Calculated properties

Q: What does DFT (PBEsol) give for CrNb2Se4 [C2/m] (+1% uniaxial strain along [100]) (remark: doubtful)?
A: The volume is 18.0 Å³ per atom.
Measurements on unstrained CrNb2Se4 (C2/m) find a volume of 19.17 Å³/atom (diffraction).